DFT results

Calculations on orthorhombic In5 P3 S3 in Pmm2 with r2SCAN and r2SCAN+rVV10 yield a static dielectric constant ε_0 of 12.
With r2SCAN and r2SCAN+rVV10, we obtain for AgC3O2N4H3 in P-1 a static dielectric constant ε_0 of 5.
Calculations on α-zinc pyrovanadate in C2/c with r2SCAN yield a static dielectric constant ε_0 of 9. In experiments on it, the static permittivity is 9.67 (polycrystal, microwave dielectric measurement).
With r2SCAN, we obtain for orthorhombic KClO3 (potassium chlorate) in Pnma a static dielectric constant ε_0 of 5. When KClO3 (P21/m) is measured, the static permittivity is 5.1 (295 K, dielectric measurement at 2 MHz).
Calculations on tetragonal double perovskite Sr2GaSbO6 with r2SCAN yield a static dielectric constant ε_0 of 18. Experiment gives Sr2GaSbO6 (tetragonal) a static permittivity of 12.7 (at 1 MHz).
With r2SCAN, we obtain for KCO2N5 in P21/c a static dielectric constant ε_0 of 4.
Calculations on orthorhombic B3 F1 O9 Sr5 in Pnma with r2SCAN yield a static dielectric constant ε_0 of 10.
With r2SCAN and HSE06, we obtain for monoclinic barium ruthenium oxide (Ba2Ru3O8) in C2/m a static dielectric constant ε_0 of 13.
Calculations on monoclinic strontium hafnium vanadium oxide (SrHfV2O8) in C2/m with r2SCAN yield a static dielectric constant ε_0 of 14.
Calculations on monoclinic Cu1 Ge2 P3 in Cc with r2SCAN yield a static dielectric constant ε_0 of 17.
Calculations on BaCu(PO4)F in P212121 with r2SCAN and HSE06 yield a static dielectric constant ε_0 of 10.
With r2SCAN+U and HSE06, we obtain for triclinic Cr1 Mg1 O8 P2 Sr1 in P-1 a static dielectric constant ε_0 of 9.